First-principles data

When a 2D sheet of orthorhombic Sb₂Se₃ (#62) (1L) is calculated with PBE+D4, the cleavage energy Ecl is 0.53 J/m². We ran GGA-PBEsol on Na3SbO3 (I-43m) and found that its lattice parameter a is 9.507 Å. When monoclinic BiSbN₂F₂ (#15) is calculated with B3LYP, the calculated VBM–CBM gap is 3.18 eV. We ran PET-OMAD-S (machine-learned potential) on cubic Te₅Se₃ (#221) (remark: doubtful: the cell and its end members may not have kept one structure) and found that its mixing energy relative to Te and Se in the Pm3̄m structure is -9.520 meV per atom. When orthorhombic ordered W₀.₅Mo₀.₅O₃ (#31) is calculated with GGA-PBE, the calculated Eg^dir is 2.176 eV. We ran PET-OMat-S (machine-learned potential) on rhombohedral ZrBaPI (#160) (remark: without LO-TO splitting) and found that its highest Γ-point phonon frequency is 306 cm-1. When Si at the Al position (Si_{Al}) in rhombohedral MgGaAlO₄ (#160) (substituted fraction x = 1/4) is calculated with r2SCAN+rVV10 (remark: doubtful: it includes the strain energy of another functional's geometry), the substitution energy is 4.10 eV. We ran GGA-PBE on YScTaNbO8 (P2) and found that its volume per atom is 12.4 Å^3/atom. When Sb substituting for Hf in HfGeO4 (C2/c) (1 in 4) is calculated with LDA+U (remark: doubtful), the total magnetization of the cell is 0.001 μB and the maximum local spin moment is 0.000 μB. We ran GGA-PBE on N substituting for C in Si3C2Ge (I-4m2) (1 in 10) and found that its unit-cell parameter c is 15.15 Å, its average bond length at the dopant site (4 nearest neighbors) is 1.935 Å and its change in average atomic volume is -0.713 %. We ran GGA-PBEsol on monoclinic TiHf₅C₆ (#12) and found that its density of electronic states g(E) within roughly 0.4 eV on either side of the Fermi level is 0.152 states/eV per atom. When the (110) surface of zinc-blende GaP (F-43m) (7.8 Å film) is calculated with PET-OMAD-S+D3(BJ) (machine-learned potential), the surface energy γ is 1.18 J/m². In the lab, it shows a surface energy of 0.94 J/m² ((110) face, fracture energy, fracture experiments). We ran GGA-PBEsol on orthorhombic MgLiN and found that its calculated Eg^dir is 2.303 eV. When MgLiN (alloy, Fm-3m) is measured, the band gap is 3.2 eV (photoacoustic spectroscopy). When the (110) surface plane of orthorhombic BiLiI₄ (#74) (t_film = 12.5 Å) is calculated with PBE+D3(BJ) (remark: doubtful: it includes the strain energy of another functional's geometry), the surface energy γ is 0.21 J/m². We ran GGA-PBEsol on orthorhombic WTa₂Hf₂C₅ (#44) and found that its calculated VBM–CBM gap is 0.00 eV. When the (110) surface plane of orthorhombic HfSiTe₄ (#36) (t_film = 11.4 Å) is calculated with GGA-PBE, the electron affinity is 4.18 eV. We ran MEAM (force field) on monoclinic NiAl₂ (#15) and found that its volume per atom is 13.3 Å^3/atom. When monoclinic Fe₄B₃ (#15) is calculated with PET-OMat-S (machine-learned potential), the volume per atom is 8.6 Å^3/atom. We ran GGA-PBE on the (110) surface plane of tetragonal HfCeN₂ (#123) (t_film = 9.5 Å) and found that its work function is 1.95 eV. We ran r2SCAN+D3(BJ) on the (010) surface of InGaAlP3 (Cm) (7.9 Å film) and found that its electron affinity is 4.02 eV. When a 2D sheet of massicot (PbO) (1L) is calculated with revPBE+D3(BJ), the electron affinity is 2.00 eV. When the (110) surface plane of Heusler Co₂MnSb (#225) (t_film = 4.2 Å) is calculated with LDA (remark: doubtful: it includes the strain energy of another functional's geometry), the surface energy γ is 1.81 J/m². We ran LDA on a (110)-oriented slab of ordered Hg₀.₅Mg₀.₅S (roughly 11 Å in thickness, a {100} face of the cubic parent, outermost mercury substituted with lead) and found that its work function is 4.16 eV. We ran vdW-DF-cx on a neutral Si monovacancy (V_{Si}) (site 3 of 5) in monoclinic NiCo₄Si₁₀ (#12) (45 atoms per supercell, pure elements as reference) (remark: doubtful: it includes the strain energy of another functional's geometry) and found that its defect formation enthalpy ΔHf is 2.44 eV.